[DFT (PBE)] CsFeO₂ [Pnma]: maximum local magnetic moment = 3.17 μ_B, saturation magnetization = 0.00 T; vs measured: CsFeO2 (Pbca): ordered moment 3.9 μB (for Fe, neutron powder diffraction)